DFT results

Formula	Symmetry	Case	Method	Result	experiment
Mn2As5P3	P1	-	SevenNet-l3i5 (machine-learned potential)	E_f -0.2 eV/atom	-
MoP2	Cmc2_1, No. 36	(100)-plane biaxial strain: -2%	HSE06	calculated band gap 0.0 eV	unstrained MoP2 (orthorhombic Cmc21): band gap = 0 eV (metallic, no gap)